Computed values

Q: What does vdW-DF3-opt2 give for Cu2MnAl Heusler alloy (#225)?
A: The formation energy is -0.11 eV per atom.

Q: What does optB86b-vdW give for Ni2TaAl (Fm-3m)?
A: The lattice constant a is 5.949 Å.
In experiments on it, a = 5.949 Å (Cu2MnAl type).

Task: estimate the PBE+D3 result for Cs3Bi2I6Cl3 (P-3m1).
Answer: computed band gap 1.98 eV
Experiment gives it a band gap of 2.07 eV.

Q: What does optB88-vdW give for calcite-type FeBO3 (R-3c)?
A: The spin moment of Fe is 3.69 μB.
In the lab, FeBO3 (R-3c) shows an ordered moment of 4.7 μB (for Fe, at 77 K).

Task: estimate the LAK result for LaVI5O16 (P21/c).
Answer: volume 16.0 Å³ per atom
Experiment gives it a volume of 15.52 Å³/atom (293 K, diffraction).

Q: What does HSE06+D3 give for skutterudite PrRu4P12?
A: The formation energy is -0.93 eV per atom.

Task: estimate the r2SCANh result for α-Zn3P2 (P42/nmc).
Answer: volume 18.3 Å³ per atom
When it is measured, the volume is 18.59 Å³/atom (diffraction).

Q: What does optB88-vdW give for LuMnO3 (P63cm)?
A: The lattice constant a is 6.018 Å and the lattice constant c is 11.474 Å.
When it is measured, a = 6.045, c = 11.394 Å.